Calculated properties

Q: What does r2SCAN give for orthorhombic In3GaAl2P6 (indium gallium aluminum phosphide) (C222) (remark: doubtful)?
A: The me* is 0.19 m_0.

Task: estimate the PBEsol result for a (11-20) slab of hexagonal Mg2InN (magnesium indium nitride) (P63/mmc) (8.0 Å film).
Answer: γ_surf 1.18 J/m^2

Task: estimate the PBEsol result for melilite-type CoGe2O7Sr2.
Answer: highest spin moment of any atom 2.403 Bohr magnetons
As measured, it has an ordered moment of 2.81 μB (for Co, 2.5 K, neutron powder diffraction).

Task: estimate the HSE06 result for cubic In3Se4 (indium selenide) (P-43m).
Answer: average DOS within approximately ±0.4 eV of the Fermi level 0.295 states/eV per atom

Task: estimate the HSE12s result for Se substituting for Bi (site 3 of 3) in Y4SbBi3 (P2/c) (1 in 12) (remark: doubtful).
Answer: average DOS within approximately ±0.4 eV of the Fermi level 0.147 states/eV per atom

Q: What does r2SCAN give for the point defect Hf_Zn in rock salt OZn (1 in 27)?
A: The calculated largest gap near EF is 1.459 eV and the calculated E_LUMO − E_HOMO is 0.000 eV.
In the lab, undoped OZn (phase not stated) shows a band gap of 3.37 eV (intrinsic OZn).

Q: What does HSE06 give for a (11-20) slab of rhombohedral Cd2S3TeZn2 (R3m) (8.1 Å film)?
A: The ionization energy is 6.05 eV.

Q: What does HSE06 give for a neutral Ag-on-Ti antisite (next to 3 Ag, 5 Al, 4 Cu and 4 Ti) in Ti2AgCuAl2 (Amm2) (36-atom cell, from the pure elements) (remark: doubtful: it includes the strain energy of another functional's geometry)?
A: The ΔEf is 0.95 eV.

Q: What does PBEsol give for the (110) surface of Ru (Fm-3m) (4.0 Å film)?
A: The calculated energy gap is 0.00 eV.
Experimentally, bulk Ru (hexagonal, P63/mmc) has a band gap of 0 eV (a metal, no gap).

Task: estimate the SevenNet-0 (machine-learned potential) result for rhombohedral LaSSeTl (R3m).
Answer: lowest zone-centre optic mode frequency (negative when imaginary) 34.53 cm^-1

Task: estimate the r2SCAN+rVV10 result for monoclinic ordered Ga2Se1.5Te1.5 (Cm) (remark: doubtful).
Answer: direction-averaged hole mass mh (harmonic mean) 0.889 m_0

Q: What does HSE06 give for Cr substituting for Mn in B2 MnPd (Pm-3m) (1 in 16)?
A: The energy of substitution is 0.75 eV.

Q: What does HSEsol give for a (10-10)-oriented slab of Mn2Ge (manganese germanide) (about 14 Å thick, with Ni for the outermost Mn)?
A: The calculated energy gap is 0.00 eV.

Task: estimate the LDA result for a (11-20) slab of trigonal Al3As2InN2 (P3m1) (9.1 Å film) (remark: doubtful: the gap is so narrow that the bands may be crossed or inverted).
Answer: calculated minimum vertical band gap 0.139 eV

Q: What does LDA give for a (100) slab of tetragonal As2In4PSb (I-42m) (15.4 Å film) (remark: doubtful)?
A: The vacuum work function is 4.60 eV.

Q: What does PET-MAD-S 1.6 (machine-learned potential) give for a (10-11) slab of rhombohedral Ca4Pd2Au intermetallic (R-3m) (12.7 Å film)?
A: The γ_surf is 0.76 J/m^2.

Task: estimate the r2SCAN result for the neutral point defect H_i in tetragonal NiAuIn4 intermetallic (P4/mmm) (24-atom cell, from the pure elements).
Answer: ΔEf 0.36 eV

Task: estimate the r2SCAN result for a (10-11) slab of trigonal O2Pu2S (P-3m1) (8.8 Å film) (remark: doubtful: the cell isn't fully relaxed).
Answer: γ_surf 1.22 J/m^2

Task: estimate the r2SCAN+D3(BJ)-ATM result for the (010) surface of Ga5P3As2 (Cm) (7.8 Å film).
Answer: calculated energy gap 1.42 eV
In experiments on bulk GaAs0.4P0.6 (alloy, F-43m), the band gap is 2.1 eV (300 K).

Task: estimate the PBEsol result for a (110) slab of orthorhombic CoPt3Cu2 intermetallic (Pmm2) (8.7 Å film).
Answer: total magnetic moment per atom 0.43 μB/atom

Task: estimate the r2SCAN result for the neutral point defect V_Rb in rhombohedral RbScTe2 (rubidium scandium telluride) (R3m) (28-atom cell).
Answer: average outward displacement of the defect's nearest neighbors -0.005 Å and displacement d_max of the most displaced host atom 0.130 Å

Q: What does r2SCAN give for La2Ni3Pd3Au (Cm)?
A: The formation energy is -0.51 eV per atom.

Q: What does r2SCAN give for a (010) slab of orthorhombic NiSeSi (Pca21) (11.4 Å film)?
A: The calculated minimum vertical band gap is 0.588 eV.

Q: What does MS0 give for the point defect S_O (site 3 of 3) in orthorhombic WO3 (tungsten oxide) (P212121) (1 in 24)?
A: The calculated largest gap near EF is 0.938 eV and the calculated E_LUMO − E_HOMO is 0.938 eV.
Experiment gives undoped WO3 (P21/c) a band gap of 2.6 eV.

Q: What does r2SCAN give for a (10-10)-oriented slab of HfRhAs (hafnium rhodium arsenide) (about 11 Å thick (on the ordered crystal's own axes), with Zr for the outermost Hf)?
A: The average DOS within approximately ±0.2 eV of the Fermi level is 0.547 states/eV per atom.

Task: estimate the r2SCAN result for the point defect Ca_Cu (site 1 of 2) in triclinic Cu3Nb2O8 (copper niobium oxide) (P-1) (1 in 6) (remark: not the ground state).
Answer: net magnetic moment of the simulation cell (spin only) 5 Bohr magnetons and highest spin moment of any atom 0.692 Bohr magnetons

Q: What does r2SCAN give for cubic Y3ScAl4 intermetallic (Im-3m)?
A: The mass density is 3.894 g/cc, the avg. NN distance rNN is 3.074 Å, the unit-cell edge length a is 7.100 Å, the average nearest-neighbor distance around Y (CN = 8) is 3.074 Å and the average nearest-neighbor distance around Sc (CN = 8) is 3.074 Å.

Q: What does SCAN+rVV10 give for a (001) slab of tetragonal AsNdO4 (I41/a) (5.7 Å film)?
A: The EA is 4.44 eV.

Task: estimate the r2SCAN result for the point defect In_Al (next to 7 Al and 5 W) in monoclinic W2MoAl8 intermetallic (C2/m) (1 in 24) (remark: doubtful: the average over energy may be far from the value at the Fermi level itself, and can even change the other way).
Answer: average DOS within approximately ±0.4 eV of the Fermi level 0.182 states/eV per atom

Q: What does rev-vdW-DF2 give for the neutral point defect V_Pt (site 1 of 4) in triclinic Pt4SSe5Te2 (P1) (24-atom cell, from the pure elements) (remark: doubtful: it includes the strain energy of another functional's geometry)?
A: The ΔEf is 2.35 eV.

Q: What does HSE06 give for HfRu2Si2 (I4/mmm) (remark: doubtful: it includes the strain energy of another functional's geometry)?
A: The formation energy is -0.92 eV per atom.

Q: What does PBEsol+SOC give for a neutral V-on-Al antisite in Zr2V3Al (R-3m) (24-atom cell)?
A: The average DOS within approximately ±0.4 eV of the Fermi level is 1.403 states/eV per atom.